Calculated properties

InGa5PSb5 (space group Pmm2, No. 25) / hybrid DFT (HSE06) / calculated lowest direct band-gap energy E_dir 0.575 eV / direction-averaged hole mass mh (harmonic mean) 0.090 mₑ
SrZrSi2O7 (space group C2, No. 5) / r2SCAN+D3(BJ) / calculated lowest direct band-gap energy E_dir 5.406 eV
K2SCl6 (space group Fm-3m, No. 225) / DD-r2SCANH / calculated lowest direct band-gap energy E_dir 3.882 eV
Hg3TeS2 (space group C2, No. 5) / DD-r2SCANH / calculated lowest direct band-gap energy E_dir 2.196 eV
MgAl2Se4 (space group I-42m, No. 121) / QSGW / calculated lowest direct band-gap energy E_dir 4.128 eV
V2MoO8 (space group Cmm2), +2% uniaxial strain along [001], other dimensions held / hybrid DFT (HSE06) (remark: doubtful: it relaxed to a cell whose proportions differ from the given one's by over 8%) / calculated lowest direct band-gap energy E_dir 3.129 eV / E_strain 0.155 meV/atom / axial stress under uniaxial loading (tensile positive) 0.120 GPa
LiLu2TaO6 (space group P2_1/c, No. 14) / DFT (PBEsol) / calculated lowest direct band-gap energy E_dir 4.190 eV
ScNaTe2 (space group P-42_1m, No. 113), on the lattice of ScAgTe2 / evGW@r2SCAN / calculated lowest direct band-gap energy E_dir 2.008 eV
Ba2GaVO6 (space group Fm-3m, No. 225) / hybrid DFT (HSE06) / calculated lowest direct band-gap energy E_dir 2.906 eV
TiRuAl2 (space group F-43m), +2.4% biaxial strain in the (001) plane, other dimensions held / PBE0 / calculated lowest direct band-gap energy E_dir 1.448 eV
GaN (space group R3m, No. 160), at 7.5 GPa / hybrid DFT (HSE06) / calculated lowest direct band-gap energy E_dir 3.345 eV; vs experimental value: GaN (P63mc) at ambient pressure: band gap = 3.42 eV (direct)
Si6GeCSn4 (space group C2), +2.4% biaxial strain in the (001) plane / HISS (remark: doubtful) / calculated lowest direct band-gap energy E_dir 0.354 eV
rocksalt GeSe / HISS / calculated lowest direct band-gap energy E_dir 0.337 eV; vs experimental value: GeSe (Pnma): smallest direct gap = 1.15 eV (single crystal, room-temperature absorption)
RbGaIn2Cl6 (space group R3, No. 146) / DD-r2SCANH / calculated lowest direct band-gap energy E_dir 5.056 eV
LaYO3 (space group P2_1/m, No. 11) / DFT (LDA) / calculated lowest direct band-gap energy E_dir 2.719 eV
AgTeO (space group P1), -3% biaxial strain in the (001) plane / DFT (PBEsol) (remark: doubtful: the gap is so narrow that the bands may be crossed or inverted) / calculated lowest direct band-gap energy E_dir 0.891 eV
Ca2MgTe3 (space group P-3m1) / DD-r2SCANH / calculated lowest direct band-gap energy E_dir 3.771 eV
In3AlPAs3 (space group Pmm2, No. 25) / WC / calculated lowest direct band-gap energy E_dir 0.172 eV
Na3HF2 (space group Immm, No. 71), +0.8% uniaxial strain along [001] / DFT (PBEsol) / calculated lowest direct band-gap energy E_dir 5.194 eV
CsYHgSe3 (space group Cmcm, No. 63) / DFT (LDA) / calculated lowest direct band-gap energy E_dir 1.289 eV; vs experimental value: band gap = 2.54 eV (orthorhombic, single crystal, (001) face, measured on (001) crystal face)
Al7PAs5Sb (space group R3m, No. 160) / DFT (LDA) / calculated lowest direct band-gap energy E_dir 0.661 eV
ScGaAl2N4 (space group Cmmm), +1.2% uniaxial strain along [100] / rSCAN / calculated lowest direct band-gap energy E_dir 2.692 eV
KGeSb (space group P6_3mc, No. 186) / HISS / calculated lowest direct band-gap energy E_dir 1.060 eV / direction-averaged hole mass mh (harmonic mean) 0.319 mₑ
InAlMo2O8 (space group P-3m1, No. 164) / HSE12s / calculated lowest direct band-gap energy E_dir 4.091 eV